Calculated properties

1. WTe2 (tungsten ditelluride) (space group R3m, No. 160): HSEsol calculated band gap E_g 1.28 eV [experimental value: WTe2 (1T' monolayer, Pmn21): band gap 0.06 eV (monolayer, film, doped, ARPES)]
2. ScSb (scandium antimonide) (space group Fm-3m, No. 225), lattice parameters set to ScBi values: GGA-PBE density of states N(E) averaged over approximately E_F ± 0.2 eV 0.185 states/eV per atom, average Fermi velocity 6.043 10⁵ m/s, G_VRH 30.49 GPa, polycrystalline Young's modulus (Hill) 75.71 GPa, single-crystal elastic constant C11 108.1 GPa, single-crystal elastic constant C12 19.18 GPa